Simulation summary

- RuPtO4 (Cmmm), +0.5% uniaxial strain along [010]: PBEsol cell volume per atom 10.6 Å3/atom
- rutile F2Ni (P4_2/mnm), (001)-plane biaxial strain: +1.2%: PBE+U cell volume per atom 11.5 Å3/atom [experiment: unstrained F2Ni (P42/mnm): volume = 11.11 Å³/atom (diffraction)]